r²SCAN+D3(BJ) predicts that YRh3C (Pm-3m) (+3% uniaxial strain along [111]) has a volume of 14.3 Å³/atom.

PET-OMat-S (machine-learned potential) gives Y2PTe2S (P-3m1) (at 8 GPa) a volume of 22.3 Å³/atom.

MS2 predicts that Pb3Ge5 (P3m1) has a volume of 29.2 Å³/atom.

SevenNet-l3i5+D3(BJ) (machine-learned potential) gives H2O (P42nm) a volume of 6.2 Å³/atom. In experiments on H2O (R-3), the volume is 8.45 Å³/atom (diffraction).

PET-OMat-S (machine-learned potential) predicts that scheelite-type NaLaW2O8 (I-4) (+3% uniaxial strain along [001]) has a volume of 14.6 Å³/atom.

optB88-vdW predicts that Si3C2Ge (Imm2) has a volume of 13.7 Å³/atom.

GGA-PBE gives YScN2 (P3m1) (+1% uniaxial strain along [0001]) a volume of 13.2 Å³/atom.

LDA gives InAu2N (P4/mmm) a volume of 21.6 Å³/atom.